{"compound": "titanium nitride (Ti23N40)", "space_group": "I4/mmm, #139", "method": "r²SCAN", "volume [Å3/atom]": 11}
{"compound": "magnesium iridium technetium oxide (Mg2IrTcO6)", "space_group": "P1, #1", "method": "r²SCAN", "volume [Å3/atom]": 11}
{"compound": "Cs-Sr-Bi compound CsSr2Bi", "space_group": "R-3m, #166", "method": "r²SCAN+rVV10", "volume [Å3/atom]": 64}
{"compound": "MnGe3Te4", "space_group": "R3m, #160", "method": "r²SCAN+rVV10", "volume [Å3/atom]": 26}
{"compound": "potassium osmium arsenide (KOsAs)", "space_group": "P4/nmm, #129", "method": "r²SCAN", "volume [Å3/atom]": 30}
{"compound": "LiSi2BP4", "space_group": "I-4, #82", "method": "HSE", "volume [Å3/atom]": 16}
{"compound": "thallium ruthenium iodide (TlRuI3)", "space_group": "Pnma, #62", "method": "r²SCAN+rVV10", "volume [Å3/atom]": 31}
{"compound": "gold chromium oxide (Au3Cr7O12)", "space_group": "P6_3/mcm, #193", "method": "HSE", "volume [Å3/atom]": 11}
{"compound": "RbTlSnTeS2", "space_group": "Pnma, #62", "method": "optB86b-vdW", "volume [Å3/atom]": 33}
{"compound": "Li-Bi compound Li4Bi3", "space_group": "Immm, #71", "method": "vdW-DF3-opt2", "volume [Å3/atom]": 22}
{"compound": "Ta4C3SCl", "space_group": "R3m, #160", "method": "GGA-PBEsol", "volume [Å3/atom]": 14}
{"compound": "CoBO3", "space_group": "P6322", "method": "r²SCAN", "volume [Å3/atom]": 8}
{"compound": "sodium vanadium chloride (NaVCl6)", "space_group": "C2/c, #15", "method": "r²SCAN+rVV10", "volume [Å3/atom]": 23}
{"compound": "gold(I) bromide", "space_group": "F-43m, #216", "experimental value": "AuBr (I41/amd): volume = 27.85 Å³/atom (diffraction)", "method": "r²SCAN+rVV10", "volume [Å3/atom]": 29}
{"compound": "ruthenium tin antimonide (Ru3Sn4Sb3)", "space_group": "Im-3m, #229", "method": "r²SCAN", "volume [Å3/atom]": 21}
{"compound": "barium magnesium fluoride (Ba2MgF6)", "space_group": "P-3m1, #164", "method": "r²SCAN0", "volume [Å3/atom]": 14}